hexagonal LaRu₃Si₂ (space group P6/mmm, no. 191) was studied in GGA-PBEsol, where its density of states within about 0.2 eV of the Fermi level equals 0.916 states/eV per atom.
Within GGA-PBE, orthorhombic Ag₂CuSn (space group Pmm2, no. 25) (under uniaxial strain of +1% in the [001] direction) is found to have a density of states within about 0.2 eV of the Fermi level of 0.277 states/eV per atom.
Within GGA-PBEsol, a sheet of NbWS2Se2 (+1% uniaxial strain along a shortest lattice vector, other dimensions held) is found to have a density of states within about 0.2 eV of the Fermi level of 0.511 states/eV per atom, an energy relative to the unstrained cell of 1.057 meV/atom and a uniaxial stress, positive in tension of 1.155 N/m.
rhombohedral GeSb₂Se₄ (space group R-3m, no. 166) was studied in LDA (VWN), where its density of states within about 0.2 eV of the Fermi level equals 0.343 states/eV per atom.
As measured, FePt (P4/mmm) has an ordered moment of 2.8 μB (for Fe, by neutron diffraction, on a bulk sample). L10 FePt (space group P4/mmm) (+0.5% biaxial strain in the (001) plane) was studied in PW91, where its density of states within about 0.2 eV of the Fermi level equals 0.623 states/eV per atom, its mean Fermi velocity equals 5.265 10⁵ m/s, its spin polarisation near the Fermi level equals -30.88 % and its largest spin moment on one atom equals 2.861 μB.
Within PW91, Ag (space group Im-3m) is found to have a density of states within about 0.2 eV of the Fermi level of 0.282 states/eV per atom, a mean Fermi velocity of 14.01 10⁵ m/s, an elastic constant C11 of 87.48 GPa, an elastic constant C12 of 94.94 GPa and an elastic constant C44 of 58.20 GPa.
alpha-Zr (at p = 8 GPa) was studied in GGA-PBEsol, where its density of states within about 0.2 eV of the Fermi level equals 0.998 states/eV per atom, its mean Fermi velocity equals 3.688 10⁵ m/s, its Drude plasma energy (mean over directions) equals 4.670 eV, its Drude plasma energy (in the basal plane) equals 4.390 eV, its Drude plasma energy (along c) equals 5.184 eV and its resistivity times mean free path, ρλ (mean over directions) equals 10.56 10⁻¹⁶ Ω m².
Within DFT-LDA, tetragonal CaHfNi₂C₂ (space group P-4m2, no. 115) (under biaxial strain of -2% in the (001) plane) is found to have a density of states within about 0.2 eV of the Fermi level of 0.400 states/eV per atom and a mean in-plane stress, positive in tension of -9.147 GPa.